Compound & Space group & Theory & K$_{0}$ [GPa] & experiment \\
\hline
NiPt3Al & Cmcm & r2SCAN meta-GGA & 229 & - \\
Cs3Ag3Ta2S8 & C2 & r2SCAN+rVV10 & 17 & - \\
AlTi$_{4}$N$_{2}$S & P$\bar{6}$m2 & r2SCAN meta-GGA & 173 & - \\
MnIr$_{6}$Ga$_{5}$ & Immm & r2SCAN meta-GGA & 243 & - \\
ZnInGaTe3S & P1 & r2SCAN+rVV10 & 36 & - \\
Y$_{3}$Mg$_{3}$Ag$_{2}$Au & P$\bar{6}$2m & r2SCAN meta-GGA & 66 & - \\
Sc3ZrGe2C2 & P3m1 & r2SCAN meta-GGA & 120 & - \\
Zr2FeAu & P4/mmm & r2SCAN meta-GGA & 128 & - \\
Pt$_{3}$Cu$_{2}$Al & Cmmm & r2SCAN meta-GGA & 212 & - \\
SrVO$_{3}$ & P$\bar{1}$ & r2SCAN+U & 69 & - \\
YRh3Ge2 & P6/mmm & r2SCAN meta-GGA & 174 & - \\
AgPdIO6 & P-31c & r2SCAN meta-GGA & 91 & - \\
MoNi12Zn3 & P4/mmm & r2SCAN meta-GGA & 207 & - \\
NiMnS3 & R-3 & r2SCAN meta-GGA & 92 & - \\
ZnMn$_{2}$GeO$_{6}$ & R3 & r2SCAN+U & 179 & - \\
Sc$_{3}$WB$_{7}$ & Cmcm & r2SCAN meta-GGA & 204 & - \\
BaV(SO$_{4}$)$_{2}$ & R$\bar{3}$ & r2SCAN+U & 59 & - \\
Na2Mg(CO3)2 & R-3 & r2SCAN meta-GGA & 76 & bulk modulus = 71.1 GPa (single crystal, synchrotron single-crystal XRD in a diamond-anvil cell to 13.7 GPa) \\
NaCl-type PaAs & - & r2SCAN meta-GGA & 123 & - \\
double perovskite Sr$_{2}$YNbO$_{6}$ & - & r2SCAN meta-GGA & 147 & - \\
C$_{12}$H$_{17}$NO$_{4}$S & P2$_{1}$ & r2SCAN+rVV10 & 12 & - \\
Ca$_{2}$MgPt$_{3}$Ge$_{4}$ & P$\bar{4}$m2 & r2SCAN meta-GGA & 101 & - \\
Ag$_{3}$Sb & Pmmn & r2SCAN meta-GGA & 84 & - \\
Y$_{2}$ScAg & Imm2 & r2SCAN meta-GGA & 54 & - \\
Ba5Bi2OS & P4/mmm & r2SCAN+rVV10 & 37 & - \\
Ta$_{2}$PtSe$_{2}$S$_{4}$ & C2/m & r2SCAN+rVV10 & 45 & - \\
melilite-type Er$_{2}$Be$_{2}$GeO$_{7}$ & - & r2SCAN meta-GGA & 171 & - \\
SrPd$_{2}$Ga$_{2}$ & I4/mmm & r2SCAN meta-GGA & 81 & - \\
Sc$_{2}$Ni & Fd$\bar{3}$m & r2SCAN meta-GGA & 90 & - \\
SrAu$_{2}$Al$_{3}$ & C2/m & r2SCAN meta-GGA & 86 & - \\
Sc2ZrCo & Cmcm & r2SCAN meta-GGA & 78 & - \\
Hf$_{4}$RhZn & P4/mmm & r2SCAN meta-GGA & 135 & - \\